Simulation summary

Experiment gives CO2 (alpha-CO2 (cubic), Pa-3) a highest zone-centre phonon of 2344 cm⁻¹ (film, 65 K, infrared transmission spectroscopy). According to PET-MAD-S 1.6+D3(BJ) (machine-learned potential), orthorhombic carbon dioxide (CO2) (space group Pnma, orthorhombic) (remark: without LO-TO splitting) has an ω_max(Γ) of 2330 cm^-1.
According to MACE-MPA-0 (machine-learned potential), monoclinic iron palladium telluride Fe3PdTe8 (space group C2/m, monoclinic) (remark: without LO-TO splitting) has an ω_max(Γ) of 186 cm^-1.
At the DFT-PBEsol level, tetragonal cadmium silver bismuth antimonide Cd4Ag4Bi3Sb (space group I4mm, tetragonal) (remark: without LO-TO splitting) shows an ω_max(Γ) of 130 cm^-1.
Experiment gives CS2 (Cmce) a highest zone-centre phonon of 1530 cm⁻¹ (ATR infrared). According to DFT (LDA), tetragonal carbon disulfide (CS2) (space group P4_2/mnm, tetragonal) (remark: without LO-TO splitting) has an ω_max(Γ) of 1526 cm^-1.